trigonal BiAs2Te3 (P-3m1) by r2SCAN+D3(BJ) => E_form -0.05 eV per atom
orthorhombic Cs4Ge2Cl4IBr3 (Amm2) by r2SCAN => ρ 3.792 g/cm^3, mean nearest-neighbour (NN) spacing 3.000 Å, lattice parameter a 7.559 Å, lattice parameter b 7.556 Å, cell length c 18.18 Å, Ge-site bond length averaged over the 6 nearest neighbours 2.737 Å
ZrTiO4 (P21) by r2SCAN => shortest bond length from Ti to its first coordination sphere 1.836 Å, longest Ti–neighbour distance in the first coordination sphere 2.286 Å
monoclinic Tl4IrS4 (C2/m) by PBEsol+SOC => density of states N(E) averaged over approximately E_F ± 0.2 eV 0.451 states/eV per atom
monoclinic AuCoS2 (P2/c) by PBEsol => lattice parameter a 6.714 Å, lattice parameter b 3.313 Å, cell length c 5.815 Å, ρ 8.301 g/cm^3, mean nearest-neighbour (NN) spacing 2.231 Å, angle between the a and c axes of the conventional cell 98.09 deg
Cu2GaBSe4 (Ama2), on the lattice of Cu2InBSe4 by r2SCAN => density of states N(E) averaged over approximately E_F ± 0.4 eV 0.101 states/eV per atom
4H-zinc sulphide, shear strain of +3.6% between the [0001] and [1-100] directions by r2SCAN => calculated lowest direct bandgap 2.690 eV; vs experimental value: unstrained ZnS (4H, P63mc): band gap = 3.85 eV
rock-salt niobium monocarbide (Fm-3m), shear strain of +1.12% between the [110] and [001] directions by MS2 => calculated band-gap energy 0.00 eV; vs experimental value: unstrained NbC (Fm-3m): band gap = 0 eV (a metal, no gap)
tetragonal Cu2HgTiS4 (I-42m), ε_[100] = +2.25%, uniaxial by PBEsol => calculated band-gap energy 0.29 eV
monoclinic ordered Sn0.2Ge0.8Te (Cm), ε_[100] = +2%, uniaxial by LDA => harmonic mean of the directional hole effective masses 0.086 m₀
monoclinic GdBiSO2 (Cm) by SCAN0 => highest spin moment of any atom 6.870 Bohr magnetons
rhombohedral Pt4GeTe5 (R-3m), (11-20)-plane biaxial strain: -2.4% by HSE06 => density of states N(E) averaged over approximately E_F ± 0.2 eV 0.403 states/eV per atom
rhombohedral TiB3 (R-3m) by SevenNet-l3i5 (machine-learned potential) => E_form -0.65 eV per atom
orthorhombic PdRu5Ge3 (Amm2) by r2SCAN => volume per atom 14.5 Å³ per atom
Ge5SSe3Te (I4mm) by LAK (remark: doubtful: it includes the strain energy of another functional's geometry) => E_form -0.01 eV per atom
tetragonal BaSrZr2O6 (P4/mmm) by PBEsol+U => CBM effective mass 0.48 m₀
monoclinic Rb2TeBr2Cl2I2 (C2/m) by r2SCAN (remark: doubtful) => CBM effective mass 0.58 m₀
hexagonal Hf3Zr3GaBi2 (P-62m) by r2SCAN => volume per atom 22.3 Å³ per atom
Pd4CoCu3O8 (R-3m) by PBEsol => lattice parameter a 5.782 Å, cell length c 17.79 Å, ρ 7.769 g/cm^3, mean nearest-neighbour (NN) spacing 1.921 Å
tetragonal Sc2Rh4CdAl (P4/mmm) by HSE06 => E_form -1.10 eV per atom
tetragonal Mg3Al (I4/mmm) by r2SCAN => R(589 nm) 86.07 %, optical constant n at 589 nm 1.278, extinction coefficient k at 589 nm 5.614, optical constant n at 193 nm 0.132, extinction coefficient k at 193 nm 1.671
hexagonal CsSrCO3F (P-6m2), (11-20)-plane biaxial strain: -3%, cell clamped out of plane by HSE06 => calculated band-gap energy 6.22 eV
monoclinic HfVPt2Se8 (P2/m), magnetic moments reversed on every other (010) plane by r2SCAN+D3(BJ) => volume per atom 22.2 Å³ per atom
monoclinic Nb3Mo2VC2N4 (Cm) by PBEsol => volume per atom 10.2 Å³ per atom
monoclinic Hg2InGa4 (C2/m) by optB88-vdW => density of states N(E) averaged over approximately E_F ± 0.2 eV 0.409 states/eV per atom
monoclinic TaV3Cu2 (C2/m) by PET-OMAD-S (machine-learned potential) => bulk modulus 170 GPa
tetragonal TaPt6Ga (P4/mmm) by PBEsol (remark: without LO-TO splitting) => highest Γ-point phonon frequency 183 1/cm
trigonal Eu2CN2O2 (P-3m1) by PBEsol+SOC => total magnetic moment per atom 1.70 μB/atom
tetragonal Co6SnTeSe (I4mm), NM calculation by HSEsol => density of states N(E) averaged over approximately E_F ± 0.4 eV 0.496 states/eV per atom
hexagonal Pd3Co (P63/mmc) by r2SCAN => lattice parameter a 5.423 Å, cell length c 4.465 Å, ρ 11.04 g/cm^3, mean nearest-neighbour (NN) spacing 2.680 Å
monoclinic Ag4Cd2SnGeS8 (Pm), 3 GPa by r2SCAN => lattice parameter a 6.639 Å, lattice parameter b 7.755 Å, cell length c 7.040 Å, ρ 5.058 g/cm^3, mean nearest-neighbour (NN) spacing 2.369 Å, shortest bond length from Ag to its first coordination sphere 2.458 Å
orthorhombic ordered ZrTe0.5Se0.5 (Amm2) by N12 => calculated band-gap energy 0.00 eV